## In3Al2N4As (R3m)
HSE results
volume: 15.6 Å³ per atom

## Nb1 O4 Sb1 (Cmc21)
GGA-PBEsol results
volume: 13.8 Å³ per atom
experimental value: Nb1 O4 Sb1 (Pna21): volume 13.47 Å³/atom (diffraction)

## Pb1 Ta1 Ti2 (P4/mmm)
TM results
volume: 18.4 Å³ per atom

## Bi1 Ca2 Rb2 Sb1 (P4mm), uniaxial [100] strain of +1.5%
GGA-PBEsol results
volume: 41.0 Å³ per atom

## Cr1 Mo2 Ta3 (P4/mmm)
HSE results
volume: 15.9 Å³ per atom

## Ag1 Al1 Mo3 Nb3 (Pmm2)
PET-OMat-S (machine-learned potential) results
volume: 16.8 Å³ per atom

## Mg1 Sn1 Te2 (R-3m)
HSE12s results
volume: 29.2 Å³ per atom

## C1 Se2 Ta2 (R-3m)
rVV10 results
volume: 17.9 Å³ per atom

## Al1 Hf2 Pt3 (R-3m)
rMS-RPBEl results
volume: 16.6 Å³ per atom

## Hf1 In1 Ir1 Mg1 (F-43m)
r²SCAN results
volume: 17.7 Å³ per atom

## Au2 Mg1 O4 (I41/a)
optPBE-vdW results
volume: 12.2 Å³ per atom

## Ga1 Ge1 Na1 S2 Se2 (C2)
r²SCAN results
volume: 25.9 Å³ per atom

## CdZnSSe (Pmm2), -1.2% biaxial strain in the (001) plane
GGA-PBEsol results
volume: 23.2 Å³ per atom

## Ag3 Li1 Pd2 Y6 (I4mm)
LDA results
volume: 21.4 Å³ per atom

## Zn2SiO4 (I-42m), +0.5% uniaxial strain along [001]
r²SCAN results
volume: 12.3 Å³ per atom
experimental value: unstrained Zn2SiO4 (R-3): volume 12.46 Å³/atom (diffraction)

## NiAs-type AlP (P63/mmc), at 8 GPa
HSE results
volume: 15.0 Å³ per atom

## Au1 La1 Si1 (P63/mmc)
TM results
volume: 22.7 Å³ per atom

## Ca2 Ir1 Pt3 (R-3m)
SCAN+rVV10 results
volume: 17.6 Å³ per atom

## Co1 Ni1 Si2 Zr1 (I-4m2), uniaxial [001] strain of +2%
HISS results
volume: 13.7 Å³ per atom

## Ge4 Lu1 Nb1 (Amm2)
r2SCAN+SOC results
volume: 18.1 Å³ per atom

## AlB2-type VB2 (P6/mmm)
SCAN results
volume: 7.7 Å³ per atom
experimental value: volume 7.93 Å³/atom (295 K, diffraction)

## SnSTe (P63mc)
LDA results
remark: doubtful: it relaxed to a cell whose proportions differ from the given one's by over 8%
volume: 25.0 Å³ per atom

## Bi1 O2 Sc2 (I4/mmm)
GGA-PBEsol results
volume: 16.7 Å³ per atom

## perovskite YRuO3, (010) biaxial strain, ε = +0.8%
MACE-MPA-0 (machine-learned potential) results
volume: 11.8 Å³ per atom